Calculated properties

Calculations on alpha-N [Pa-3, No. 205] (-2.4% strain applied along the [110] axis) with rev-vdW-DF2 yield a mean electron mass of 1.73 electron masses. With optB88-vdW, we obtain for VMo3B4 [Pm] a density of states within about 0.4 eV of the Fermi level of 0.521 states/eV per atom. With PET-MAD-S 1.6 (machine-learned potential), we obtain for Au3BiTe4 [I4/mmm, No. 139] a bulk modulus of 62 GPa. With r²SCAN, we obtain for Mn2Zr2CSn2 [I4/mmm] (on the lattice of Mn2Zr2CGe2) a density of states within about 0.2 eV of the Fermi level of 0.347 states/eV per atom, a spin polarisation near the Fermi level of 13.35 % and a largest spin moment on one atom of 2.899 μB. With TASK, we obtain for C16F8I2 [P2_1/c, No. 14] (under 8 GPa) a computed band gap of 2.26 eV. Calculations on V2MoO6 [P-31m] with r²SCAN yield a volume of 10.1 Å³ per atom. With GGA-PBEsol, we obtain for MgNbCo4Ga2 [P4/mmm, No. 123] a reflectance at 589 nm of 51.63 %, a refractive index at 589 nm of 3.369, a refractive index at 193 nm of 1.897 and an extinction coefficient at 193 nm of 2.011. Calculations on UBi2O6 [P-3m1] with SevenNet-0+D3(BJ) (machine-learned potential) yield a volume of 13.9 Å³ per atom. Calculations on Nb3Te [Pm-3n, No. 223] with r2SCAN+rVV10 yield a density of states within about 0.2 eV of the Fermi level of 0.495 states/eV per atom. Calculations on NbS2 [P63/mmc] (-1% uniaxial strain along [11-20]) with rev-vdW-DF2 yield a density of states within about 0.4 eV of the Fermi level of 0.585 states/eV per atom. Calculations on In6AlGaP8 [Amm2, No. 38] with r²SCAN yield a hole mass (harmonic mean over directions) of 0.212 m_e. Calculations on CrRh6Pt [P4/mmm, No. 123] with WC yield a net moment of 0.08 μB per atom. With r²SCAN, we obtain for Nb6MnMg [Pm-3, No. 200] (-0.8% strain applied along the [111] axis) an energy relative to the unstrained cell of 0.242 meV/atom and a uniaxial stress, positive in tension of -0.594 GPa. With HSE, we obtain for MnFe2Si [Fm-3m, No. 225] a net moment of 1.89 μB per atom. Measurements on it find a saturation moment per atom of 0.525 μB (magnetization). Calculations on Mn2CoPd [P4/mmm, No. 123] with DFT-LDA yield a computed band gap of 0.00 eV. Calculations on In2SnS4 [Cmcm] with GGA-PBEsol yield a volume of 21.6 Å³ per atom. With GGA-PBEsol, we obtain for USi3 [Pm-3m, No. 221] (+0.5% (001) biaxial strain) a lowest optical phonon at the zone centre (negative if imaginary) of 184.4 cm⁻¹. With GW (G0W0 from r2SCAN), we obtain for BaTi2O5 [Pnma, No. 62] (under biaxial strain of +1.5% in the (100) plane, other dimensions fixed) a computed band gap of 4.83 eV. Experiment gives unstrained BaTi2O5 (C2) a band gap of 3.4 eV (single crystal, optical absorption edge). Calculations on Sb2Te3 [Fmm2, No. 42] with DFT-LDA (remark: doubtful: it includes the strain energy of another functional's geometry) yield an energy of formation of -0.08 eV per atom. Measurements on Sb2Te3 (rhombohedral, R-3m) find a formation enthalpy of -56.5 kJ/mol (298 K). With SOGGA, we obtain for VMoPt14 [Imm2] a density of states within about 0.4 eV of the Fermi level of 1.298 states/eV per atom. Calculations on Y3Si2C2 [I4/mmm] with SevenNet-l3i5 (machine-learned potential) yield a lowest optical phonon at the zone centre (negative if imaginary) of 80.22 cm⁻¹. With PET-OMAD-S (machine-learned potential), we obtain for Pb3CdSnTe5 [R3m, No. 160] (remark: without LO-TO splitting) a top optical phonon of 131 cm⁻¹. With r²SCAN, we obtain for Sr2Au10AlGa [P-4m2, No. 115] a reflectance at 589 nm of 62.46 %, a refractive index at 193 nm of 1.333 and an extinction coefficient at 193 nm of 1.507. Calculations on Fe6InGaB [P-6, No. 174] (FM spin arrangement) with r²SCAN yield a lattice constant a of 6.640 Å, a lattice constant c of 2.949 Å, a density of 7.823 g/cm³ and a mean distance to the nearest neighbour of 2.289 Å.